First-principles data

Q: What does r²SCAN give for Rb3TlLa2O4 (R-3m) (no spin)?
A: The density is 5.64 g/cm³, the cohesive energy is 4.59 eV/atom and the states at Fermi level is 0.11 per eV per atom.

Q: What does r²SCAN give for Mn3NiPt2Sb3 (Imm2)?
A: The largest atomic moment is 4.03 μB, the magnetisation is 0.84 T, the size of the spin polarisation at Fermi level is 43 % and the lead of parallel spins over the best other order is 128 meV per magnetic atom.

Q: What does GGA-PBEsol give for AgAl5S8 (F-43m)?
A: The density is 3.25 g/cm³.
Measurements on Ag0.5Al2.5S4 (alloy, spinel, Fd-3m) find a density of 3.26 g/cm³ (X-ray density).

Task: estimate the r²SCAN result for K2TcCl6 (Fm-3m).
Answer: energy of formation -1.7 eV/atom

Q: What does r2SCAN+rVV10 give for Na2Ga3 (I4/mmm)?
A: The density is 3.73 g/cm³ and the cohesive energy is 2.42 eV/atom.

Task: estimate the GGA-PBE result for Hf2Pd2In (P4_2/mnm).
Answer: volume 19 Å³/atom

Task: estimate the GGA-PBE result for NaTiSi2O6 pyroxene (C2/c).
Answer: largest atomic moment 0.65 μB, magnetisation 0.10 T and lead of parallel spins over the best other order 1 meV per magnetic atom

Task: estimate the r²SCAN result for KSnP (P6_3mc).
Answer: electronic permittivity by r2SCAN 7.78

Task: estimate the r²SCAN result for V9Si7N2 (P312) (NSP calculation).
Answer: energy of formation -0.7 eV/atom

Task: estimate the r2SCAN+rVV10 with independent particles and HSE06's gap, at 589 nm result for Eu2H3S3Cl (Pm) (gap: HSE06, wavelength: 589, thickness: 500).
Answer: refractive index at 589 nm 2.10 and birefringence at 589 nm 0.067

Q: What does r²SCAN give for Ba2La2Cu2Ti2O11 (P4/mmm)?
A: The spin polarisation of a current along its best direction is 0.0 %, the largest altermagnetic splitting is 0.00 eV and the mean altermagnetic splitting is 0.000 eV.

Task: estimate the GGA-PBE result for Co2B2O5 (P-1).
Answer: volume 10 Å³/atom
In the lab, Co2B2O5 (P-1) shows a volume of 9.73 Å³/atom (diffraction).

Q: What does r²SCAN give for Ti6Os7P5 (P-6)?
A: The net moment is 0.0 μB/atom.

Task: estimate the the learned potential PET-OMATPES result for KPdCrF6 (R-3m).
Answer: height above the crystal of the lowest other structure found, in a learned potential at its own relaxed structures -41 meV per atom

Task: estimate the r²SCAN result for FeRh2Zn (P4/mmm).
Answer: energy of formation -0.4 eV/atom

Q: What does GGA-PBE give for CaC2 (Pa-3)?
A: The energy of formation is 0.1 eV/atom.
As measured, CaC2 (I4/mmm) has a formation enthalpy of -62.7 kJ/mol (298 K).